First-principles data

* Rb3NaLi4O4 (Pm): DFT-PBEsol calculated band gap E<sub>g</sub> 2.28 eV
* ordered Cd<sub>0.5</sub>Zn<sub>0.5</sub>Te (#115): DFT (LDA) a-axis lattice constant 4.382 angstrom, c-axis length 6.248 angstrom
* TiGeSi, (010) film, about 9 Å thick (on the ordered crystal's own axes), with Pd for the outermost Ge: DFT-PBEsol vacuum work function 4.31 eV
* Zr2TiN3 (I4/mmm): DFT-PBEsol DOS within ~0.2 eV of E<sub>F</sub> 0.372 states/eV per atom
* D011 Al<sub>3</sub>Ni(010), t<sub>film</sub> = 7.3 Å: DFT-PBEsol vacuum work function 3.74 eV
* Cu<sub>2</sub>GeSe<sub>3</sub>(010) (#9), t<sub>film</sub> = 17.9 Å: DFT (LDA) (remark: doubtful: it includes the strain energy of another functional's geometry) surface energy γ 0.56 J/m2
* AlLaO<sub>3</sub> (#74), neutral vacancy on the O sublattice (site 2 of 2), 40-atom supercell, referenced to the pure elements: MACE-MPA-0 (machine-learned potential) formation enthalpy 6.19 eV
* GeBi<sub>2</sub>Te<sub>4</sub> (#160): rSCAN (remark: doubtful) effective mass of electrons 0.34 m₀
* SnSb<sub>2</sub>S<sub>2</sub>Te<sub>2</sub> (#160), nanosheet, 2 ML: DFT-HSE06 (remark: doubtful: the step to a band edge, which was taken from another method's bands, may not hold here) ionization energy 4.30 eV
* Al<sub>4</sub>P<sub>2</sub>AsSb(11-20) (#160), t<sub>film</sub> = 10.1 Å: DFT (LDA) electron affinity χ 4.76 eV
* CoC<sub>2</sub>N<sub>2</sub>S<sub>2</sub> (#12): DFT (LDA) largest local spin magnetic moment μ<sub>spin</sub> 0.759 μ_B; vs lab value: ordered moment 3.018 μB (for Co, 1.5 K, powder neutron diffraction)
* rock salt SnSe: PET-OMAD-S (machine-learned potential) atomic volume 26.3 Å^3/atom; vs lab value: volume 27.27 Å³/atom (diffraction)
* BiGaFeMn(100) (#31), t<sub>film</sub> = 8.2 Å: MACE-MPA-0 (machine-learned potential) surface energy γ 0.83 J/m2
* ordered AlP<sub>0.2</sub>As<sub>0.8</sub> (#160): DFT-PBE heat of formation -0.51 eV atom⁻¹
* Mo<sub>2</sub>Ti<sub>2</sub>CN<sub>3</sub> (#44): DFT-r2SCAN DOS within ~0.2 eV of E<sub>F</sub> 0.336 states/eV per atom
* vacancy-ordered double perovskite Rb2TeCl6 (Fm-3m), (111) surface, 6.1 Å film: HSE06@PBE calculated band gap E<sub>g</sub> 3.52 eV; vs lab value: bulk Rb2TeCl6 (Fm-3m): optical gap 2.38 eV (300 K, diffuse reflectance)
* NaCl-type ZrAs, neutral interstitial Zr, periodic cell with 32 atoms: DFT (LDA) largest displacement of a host atom 0.431 angstrom
* TaNb2C3 (I4/mmm), (001) surface, 13.4 Å film: DFT (LDA) DOS within ~0.2 eV of E<sub>F</sub> 0.327 states/eV per atom
* AlZrN<sub>2</sub> (#164): PET-OMat-S (machine-learned potential) atomic volume 10.7 Å^3/atom
* Heusler SnMgNi<sub>2</sub>(110), t<sub>film</sub> = 10.8 Å: DFT-PBE vacuum work function 4.26 eV
* W<sub>2</sub>NbSi<sub>6</sub>(001) (#12), t<sub>film</sub> = 9.0 Å: DFT-PBE vacuum work function 4.23 eV
* FeBi<sub>2</sub>ScO<sub>6</sub> (#146), neutral Fe antisite on the Bi site (site 1 of 2), 30-atom supercell, referenced to the pure elements: DFT (LDA) (remark: doubtful: it includes the strain energy of another functional's geometry) formation enthalpy 1.62 eV
* AlSc<sub>2</sub>GaIn<sub>2</sub>N<sub>6</sub> (#8): DFT-PBE density 5.037 g/cm³, average distance from each atom to its closest neighbor 2.004 angstrom, a-axis lattice constant 5.943 angstrom, cell parameter along the b axis 10.33 angstrom, c-axis length 5.372 angstrom, lattice angle β of the conventional cell 90.13 deg
* BeTiB (P-6m2), neutral Ti vacancy, 24-atom cell: DFT-PBEsol DOS within ~0.4 eV of E<sub>F</sub> 0.482 states/eV per atom